First-principles data

Q: What does DFT-PBE give for monoclinic HfO2 (P21/c)?
A: The energy difference ΔE with respect to the fluorite structure is -89.80 meV/atom.

Task: estimate the DFT (LDA) result for rutile SnO₂ (+2% biaxial strain in the (110) plane, other dimensions held).
Answer: lowest zone-center optical phonon frequency (negative if imaginary) 121.6 cm-1

Task: estimate the DFT-PBEsol result for PbZnSSe (P3m1, #156).
Answer: calculated E_gap 0.3 eV

Q: What does PBE+SOC give for HfNbCN (P3m1, #156) (remark: doubtful: it includes the strain energy of another functional's geometry)?
A: The ΔH_f is -1.0 eV atom⁻¹.

Task: estimate the PET-OMat-S (machine-learned potential) result for FeB-type TiSi (Pnma) (+3.6% biaxial strain in the (001) plane, other dimensions held).
Answer: strain energy per atom 38.29 meV/atom and average of the two in-plane principal stresses (tension taken as positive) 10.50 GPa

Q: What does PBE+D3(BJ) give for NbMoS₂Se₂ (P6̄m2, #187) (-1.5% biaxial strain in the (0001) plane)?
A: The out-of-plane strain normal to (0001) is 0.524 %.

Q: What does DFT-PBEsol give for BiFeO₃ (R3m, #160)?
A: The volume per atom is 12 Å³/atom.
In the lab, BiFeO3 (R3c) shows a volume of 12.47 Å³/atom (295 K, diffraction).

Q: What does DFT-PBE give for RuNiPd (Fmm2, #42)?
A: The magnetic moment per atom is 0.3 μB/atom.

Task: estimate the DFT-r2SCAN result for Na₅LiS₆ (Amm2, #38) (-0.75% biaxial strain in the (001) plane).
Answer: hole effective mass m_h* harmonically averaged over directions 0.948 mₑ, strain energy per atom 0.485 meV/atom and average of the two in-plane principal stresses (tension taken as positive) -0.483 GPa

Q: What does optB88-vdW give for ordered Mo₀.₇₅W₀.₂₅S₂ (P6̄m2, #187)?
A: The calculated E_g (direct) is 1.478 eV.

Q: What does PET-MAD-S 1.6 (machine-learned potential) give for BaCdW₂O₈ (I4̄, #82)?
A: The C44 is 0.39 GPa and the Poisson's ratio ν_H in the Hill approximation is 0.449.

Q: What does PET-OMat-S (machine-learned potential) give for Pd₃Ni₃GeSi₂ (P6̄, #174) (+0.8% biaxial strain in the (0001) plane)?
A: The strain energy per atom is 0.817 meV/atom and the average of the two in-plane principal stresses (tension taken as positive) is 1.216 GPa.

Task: estimate the PET-OMat-S (machine-learned potential) result for In₂AlP₂As (P3m1, #156).
Answer: polycrystalline shear modulus in the Voigt-Reuss-Hill approximation 31.59 GPa, Hill Young's modulus E_H 80.69 GPa, C11 106.4 GPa, C12 39.44 GPa, C13 32.73 GPa and C33 121.1 GPa

Q: What does DFT-PBE give for Ti₂NbN₃ (Immm, #71) (+1% biaxial strain in the (100) plane)?
A: The lattice parameter a is 3.017 Å, the length of lattice vector b is 4.355 Å, the unit cell dimension c is 9.261 Å, the mass per unit volume is 6.294 g/cm^3, the mean NN distance is 2.135 Å and the shortest bond length from N to its first coordination sphere is 2.121 Å.

Task: estimate the MEAM (force field) result for Fe (I4/mmm, #139) (+1.12% shear strain between [110] and [001]).
Answer: strain energy per atom 0.344 meV/atom and shearing stress (τ) 0.841 GPa

Q: What does DFT-PBE give for CaBaTi₂O₆ (Pmm2, #25)?
A: The volume per atom is 13 Å³/atom.

Q: What does LDA+U give for BiRuO₃ (R3m, #160)?
A: The magnetic moment per atom is 0.0 μB/atom.

Task: estimate the AM05 result for InAs (+2% biaxial strain in the (110) plane) (remark: without LO-TO splitting).
Answer: top zone-centre optical mode 205 cm-1
Measurements on unstrained InAs (F-43m) find a highest zone-centre phonon of 216.3 cm⁻¹ (Raman line scan).

Q: What does DFT (LDA) give for wurtzite BP (P63mc) (-1% biaxial strain in the (0001) plane)?
A: The volume per atom is 11 Å³/atom.
Experiment gives unstrained BP (F-43m) a volume of 11.68 Å³/atom (diffraction).

Q: What does DFT-PBE give for ordered Ga₀.₅Al₀.₅Sb (P4̄m2, #115)?
A: The volume per atom is 30 Å³/atom.

Task: estimate the DFT-PBE result for LiCa4GaAs4 (Cm).
Answer: lattice parameter a 16.03 Å, length of lattice vector b 4.237 Å, unit cell dimension c 7.226 Å, mass per unit volume 3.631 g/cm^3, mean NN distance 2.684 Å and angle β between the conventional lattice vectors a and c 90.30 deg

Q: What does DFT-PBEsol give for ordered Sc₀.₅Al₀.₅N (P4/mmm, #123) (remark: doubtful)?
A: The lowest zone-center optical phonon frequency (negative if imaginary) is 206.9 cm-1.

Task: estimate the DFT-r2SCAN result for B2 AlRu (Pm-3m).
Answer: density of states within about 0.2 eV of the Fermi energy 0.759 states/eV per atom and Fermi velocity averaged over the Fermi surface 5.794 10⁵ m/s

Q: What does DFT-PBEsol give for Hf₂TiN₃ (Immm, #71) (+0.8% biaxial strain in the (001) plane)?
A: The density of states within about 0.2 eV of the Fermi energy is 0.382 states/eV per atom.

Q: What does DFT-PBEsol give for BaSrTi₂O₆ (P4/mmm, #123)?
A: The volume per atom is 12 Å³/atom.

Q: What does DFT-PBE give for half-Heusler MgAgSb (+1.2% biaxial strain in the (001) plane)?
A: The density of states within about 0.2 eV of the Fermi energy is 0.165 states/eV per atom and the Fermi velocity averaged over the Fermi surface is 7.077 10⁵ m/s.

Task: estimate the DFT-PBEsol result for ordered TiSi₀.₅Ge₀.₅ (Pmmm, #47).
Answer: maximum distance from Ti to its first-shell neighbors 2.876 Å

Task: estimate the DFT (LDA) result for SrCuOS (Pm).
Answer: density of states within about 0.2 eV of the Fermi energy 0.365 states/eV per atom

Q: What does DFT (LDA) give for TiSiC₂ (P3m1, #156) (remark: without LO-TO splitting)?
A: The top zone-centre optical mode is 728 cm-1.

Task: estimate the DFT (LDA) result for CaBaZr₂O₆ (P4mm, #99).
Answer: structural energy difference relative to the P4/mmm form -7.05 meV/atom

Task: estimate the DFT-r2SCAN result for In₅GaN₆ (P3m1, #156) (-3% uniaxial strain along [11-20], other dimensions held).
Answer: mean NN distance 2.084 Å, shortest bond length from In to its first coordination sphere 2.119 Å and maximum distance from In to its first-shell neighbors 2.169 Å

Q: What does DFT-PBE give for Na₂AgBi₃S₆ (C2/m, #12) (+1% biaxial strain in the (001) plane, other dimensions held)?
A: The hole effective mass m_h* harmonically averaged over directions is 0.532 mₑ, the strain energy per atom is 1.716 meV/atom and the average of the two in-plane principal stresses (tension taken as positive) is 1.119 GPa.